DFT results

| Compound | Space group | Theory | Heat of formation [eV atom⁻¹] | measured |
|---|---|---|---|---|
| dolerophanite (Cu2O(SO4)) | - | r2SCAN+U | -1.19 | formation enthalpy -223.8 kcal/mol (single crystal, 298 K) |
| rock-salt PbSe | Fm-3m | SCAN | -0.56 | formation enthalpy -102.9 kJ/mol (298 K) |
| Cs2 Hg1 Se2 | Pbam, orthorhombic | r2SCAN+rVV10, corrected for spin-orbit coupling | -1.06 | - |
| B2 IrAl | - | revPBE+D3 | -1.00 | formation enthalpy -185 kJ/mol (give or take 0.018, by direct synthesis calorimetry) |
| HgIn2S4 thiospinel | - | DFT (PBE) | -0.47 | - |
| MnIrSn | F-43m | LAK | -0.34 | - |
| Au1 I1 Te1 | P2_1/c, monoclinic | rVV10 | -0.09 | - |
| Ca1 Zn2 | Imma, orthorhombic | vdW-DF3-opt2 | -0.34 | formation enthalpy -22.5 kcal/mol (298 K) |
| antifluorite K2O | - | PET-OMATPES (a learned potential that was trained on r2SCAN), at its own relaxed structure and not DFT's | -1.23 | formation enthalpy -363.2 kJ/mol (antifluorite, 298 K) |
| chalcopyrite AgAlSe2 | I-42d, tetragonal | r2SCAN+rVV10 | -0.71 | - |
| As1 K3 S11 Ta2 | Cc, monoclinic | r2SCAN-L | -0.96 | - |
| Bi1 Ge1 Rb1 S4 | P2_1/c, monoclinic | optB88-vdW | -0.72 | - |